First-principles data

* Co1 Cu1 Ru2 (space group Pmmm): PBEsol (remark: doubtful) density of states within about 0.2 eV of the Fermi level 1.367 states/eV per atom, mean Fermi velocity 2.978 10⁵ m/s
* Cd3 Sn1 Te4 (space group P4/mmm): LDA (VWN) density of states within about 0.2 eV of the Fermi level 0.308 states/eV per atom
* Cu1 Ti1 (space group P4/nmm), -4.5% biaxial strain in the (001) plane: r²SCAN density of states within about 0.2 eV of the Fermi level 0.520 states/eV per atom, mean Fermi velocity 4.586 10⁵ m/s
* Ce1 Cu2 Ge2 (space group I4/mmm): SCAN (remark: doubtful) density of states within about 0.2 eV of the Fermi level 1.033 states/eV per atom, spin polarisation near the Fermi level 76.40 %
* MoGeSi (space group I4mm), +0.8% biaxial strain in the (001) plane: SCAN (remark: doubtful) density of states within about 0.2 eV of the Fermi level 0.071 states/eV per atom
* S1 Y1 (space group Fm-3m), on the lattice of LaS: PBEsol density of states within about 0.2 eV of the Fermi level 0.561 states/eV per atom, mean Fermi velocity 7.291 10⁵ m/s
* C3 Hf1 Ta2 (space group Immm), -0.5% biaxial strain in the (001) plane: r²SCAN density of states within about 0.2 eV of the Fermi level 0.262 states/eV per atom, energy relative to the unstrained cell 1.212 meV/atom, mean in-plane stress, positive in tension -3.457 GPa
* As1 Ga1 Ni2 (space group Pmc2_1), +4.5% shear strain between [010] and [001]: PBEsol density of states within about 0.2 eV of the Fermi level 0.381 states/eV per atom
* Nb1 S1 Se1, sheet, +1.5% uniaxial strain in its plane, at right angles to a shortest lattice vector, other dimensions held: PBE density of states within about 0.2 eV of the Fermi level 0.954 states/eV per atom, energy relative to the unstrained cell 2.279 meV/atom, uniaxial stress, positive in tension 1.368 N/m
* C1 Ge1 Si2 (space group P-4m2): rSCAN density of states within about 0.2 eV of the Fermi level 0.183 states/eV per atom, mean Fermi velocity 5.017 10⁵ m/s
* Ge2 Pb1 Si1 (space group Pmm2): WC density of states within about 0.2 eV of the Fermi level 0.084 states/eV per atom
* Ge2 Ta1 Zr1 (space group P4/mmm): r²SCAN density of states within about 0.2 eV of the Fermi level 0.498 states/eV per atom, mean Fermi velocity 4.891 10⁵ m/s
* ZrTa2C3 (space group P-3m1): PBEsol density of states within about 0.2 eV of the Fermi level 0.288 states/eV per atom
* Hf1 Te4 V1 (space group P2/m): rev-vdW-DF2 density of states within about 0.2 eV of the Fermi level 0.548 states/eV per atom, spin polarisation near the Fermi level 62.66 %, largest spin moment on one atom 1.439 μB
* Nb1 Pt2 Zr1 (space group Amm2): LDA density of states within about 0.2 eV of the Fermi level 0.584 states/eV per atom, mean Fermi velocity 3.721 10⁵ m/s
* C2 Nb1 P1 Ta2 (space group Pm), on the lattice of Ta2NbPN2: vdW-DF-cx density of states within about 0.2 eV of the Fermi level 0.578 states/eV per atom
* Cd2PtZn (space group P4/mmm): PBEsol density of states within about 0.2 eV of the Fermi level 0.343 states/eV per atom, mean Fermi velocity 9.656 10⁵ m/s
* Al1 Bi2 In1 (space group R3m), +0.8% biaxial strain in the (0001) plane: PBEsol (remark: doubtful) density of states within about 0.2 eV of the Fermi level 0.044 states/eV per atom
* In1 S1 (space group Fm-3m): LDA density of states within about 0.2 eV of the Fermi level 0.488 states/eV per atom, mean Fermi velocity 7.951 10⁵ m/s
* Co1 Ni1 Ru1 Si6 (space group P3m1), +3% biaxial strain in the (0001) plane: PBEsol density of states within about 0.2 eV of the Fermi level 0.387 states/eV per atom, mean in-plane stress, positive in tension 7.539 GPa
* C2 Mn1 V1 (space group Amm2): PBEsol density of states within about 0.2 eV of the Fermi level 0.748 states/eV per atom, mean Fermi velocity 2.769 10⁵ m/s, spin polarisation near the Fermi level -15.59 %, largest spin moment on one atom 0.472 μB
* AlB2-type CrB2, at 8 GPa: AM05 density of states within about 0.2 eV of the Fermi level 0.745 states/eV per atom, mean Fermi velocity 3.079 10⁵ m/s, spin polarisation near the Fermi level 19.73 %, largest spin moment on one atom 0.152 μB; vs experiment: CrB2 (P6/mmm): ordered moment = 0.5 μB (for Cr, in a cycloidal order, by neutron scattering, on a very thin sample)
* Hg1 Ni1 Si4 (space group P4/mmm), at 6 GPa: PBEsol density of states within about 0.2 eV of the Fermi level 0.428 states/eV per atom
* Ba1 Ni1 S2 (space group P4/nmm), -1% uniaxial strain along [110]: PBEsol (remark: doubtful) density of states within about 0.2 eV of the Fermi level 0.490 states/eV per atom
* Nb1 P2 Ta1 (space group P-6m2): PBE density of states within about 0.2 eV of the Fermi level 0.187 states/eV per atom
* Ba2NbSnO6 (space group P4/mmm), +1.5% biaxial strain in the (001) plane, other dimensions held: revPBE density of states within about 0.2 eV of the Fermi level 0.104 states/eV per atom
* Ge2 Ni1 Pt1 (space group Pmn2_1), -1% uniaxial strain along [010]: PBE density of states within about 0.2 eV of the Fermi level 0.327 states/eV per atom
* NiCoAl (space group F-43m), -2.25% biaxial strain in the (001) plane, other dimensions held: PBE density of states within about 0.2 eV of the Fermi level 1.491 states/eV per atom, mean Fermi velocity 1.739 10⁵ m/s, spin polarisation near the Fermi level -65.81 %, largest spin moment on one atom 0.776 μB, energy relative to the unstrained cell 13.96 meV/atom, mean in-plane stress, positive in tension -6.902 GPa
* B3 HfN, +1.2% biaxial strain in the (001) plane: PBE density of states within about 0.2 eV of the Fermi level 0.328 states/eV per atom, mean Fermi velocity 7.322 10⁵ m/s, energy relative to the unstrained cell 3.931 meV/atom, mean in-plane stress, positive in tension 3.586 GPa
* ZrAgZnC2 (space group I-4m2), at 1.5 GPa: PBEsol density of states within about 0.2 eV of the Fermi level 0.430 states/eV per atom
* Ni1 Te2 Zr6 (space group P-62m): SCAN density of states within about 0.2 eV of the Fermi level 0.525 states/eV per atom
* Ba1 Na2 O4 Sn1 (space group P-6m2): r²SCAN density of states within about 0.2 eV of the Fermi level 0.081 states/eV per atom